- monoclinic InSe [#12], 2D slab, 3 layers: rev-vdW-DF2 EA 4.37 eV [lab value: InSe (layered, R3m): electron affinity = 4.45 eV (few layers)]
- (0001)-oriented Bi2O3 surface [#167], 9.2 Å film: r2SCAN (remark: doubtful: it includes the strain energy of another functional's geometry) surface energy σ 0.34 J m⁻²
- ordered Ga0.5Al0.5As0.75P0.25 [#42]: PBE average volume per atom 22.9 Å³/atom
- PtSe2, neutral V_{Pt} in a sheet, 36-atom cell: PBE ionization potential (IP) 5.16 eV
- Ti4Co7Ge6 [#229], Au_{Co} (4-fold site), 7.14% Au: PBE net spin magnetic moment per cell 1.854 μ_B, max. atomic spin moment m_s 0.405 μ_B
- Fe4CoPdNi2 [#38], neutral V_{Pd}, 32-atom cell: PBEsol average nearest-neighbor outward relaxation at the defect site -0.083 Å, maximum host-atom displacement 0.198 Å
- CoAl4 [#166]: PW91 DOS within ~0.2 eV of E_F 0.512 states/eV per atom, spin polarization ratio near the Fermi energy -16.55 %, max. atomic spin moment m_s 0.615 μ_B
- (001)-oriented rock-salt SnTe surface, 9.4 Å film: PBEsol surface energy σ 0.28 J m⁻²
- BaSiN2 [#64]: PBEsol enthalpy of formation -1.29 eV per atom
- HfN [#194], neutral V_{Hf}, under -3% of biaxial strain in the (0001) plane, 36-atom cell: PBE DOS within ~0.4 eV of E_F 0.265 states/eV per atom
- VIr3 [#139], Cu_{Ir} (site 2 of 2), 1 in 24: r2SCAN length of lattice vector a 3.820 Å, c 7.567 Å, average bond length at the dopant site (12 nearest neighbors) 2.700 Å, per-atom volume change ΔV/V_0 -0.374 %
- (110)-oriented TiSnSe4 surface [#74], 7.8 Å film: PBE EA 5.40 eV
- (100)-oriented ThOSe surface [#129], 8.0 Å film: LDA EA 3.18 eV
- ordered Ga0.8Al0.2P0.4As0.6 [#160]: LDA bulk modulus 81 GPa
- ordered AgIn0.5Ga0.5Te2 [#82]: PBEsol average volume per atom 31.4 Å³/atom
- AlGa2B3N3P3 [#157]: revPBE calculated energy gap 0.65 eV
- Cd2P3I [C2/c], (001) surface, 7.4 Å film: r2SCAN mean NN distance 2.462 Å, z_max − z_min of the slab's atomic positions 6.051 Å, minimum nearest-neighbour distance 2.177 Å
- Co2Cu [I4/mmm]: PBE frequency of the lowest Γ-point optical mode (negative values denote imaginary frequencies) 164.3 cm^-1
- (100)-oriented HfNiSi2 surface [#31], 5.7 Å film: PBE DOS within ~0.2 eV of E_F 0.595 states/eV per atom
- Al3GaAs4 [P-43m]: GFN1-xTB (tight binding) average volume per atom 22.2 Å³/atom
- Sc2Al [#194]: PBE enthalpy of formation -0.35 eV per atom
- ordered Sn0.5Ge0.5 [#186]: PW91 (remark: doubtful) DOS within ~0.2 eV of E_F 0.033 states/eV per atom
- (11-20)-oriented TiNbCN surface [#160], 6.1 Å film: MACE-MPA-0 (machine-learned potential) surface energy σ 2.55 J m⁻²
- ordered Hf0.5Zr0.5Se1.5Te0.5 [#156], As_{Te}, 1 in 4: r²SCAN+D3(BJ) DOS within ~0.4 eV of E_F 0.186 states/eV per atom
- (11-20)-oriented CuPt-ordered Ga0.5Al0.5As surface, 10.2 Å film: PBE+D3(BJ) calculated energy gap 0.83 eV
- (010)-oriented CaCd2C3N6 surface [#12], 10.7 Å film: r2SCAN surface energy σ 0.54 J m⁻²
- (11-20)-oriented PbAl2HfO6 surface [#164], 3.5 Å film: HSE06 ionization potential (IP) 6.04 eV
- YNbSi4 [#38], neutral Nb_{i}, 30-atom cell: PBE maximum host-atom displacement 0.288 Å
- T2-V5B2Si: PET-OMAD-S (machine-learned potential) enthalpy of formation -0.74 eV per atom
- MnCrAl2O4Cl4 [Fmm2]: LDA+U (remark: doubtful: it includes the strain energy of another functional's geometry) E_mix (ref. CrAlO2Cl2 and MnAlO2Cl2, both Pmm2) -5.995 meV per atom
- In2GaAs3 [Imm2], (100) surface, 8.4 Å film: PET-MAD-S 1.6+D3(BJ) (machine-learned potential) surface energy σ 0.70 J m⁻²
- (11-20)-oriented ordered Hg0.5Zn0.5O surface [#156], 8.3 Å film: PBEsol ionization potential (IP) 6.21 eV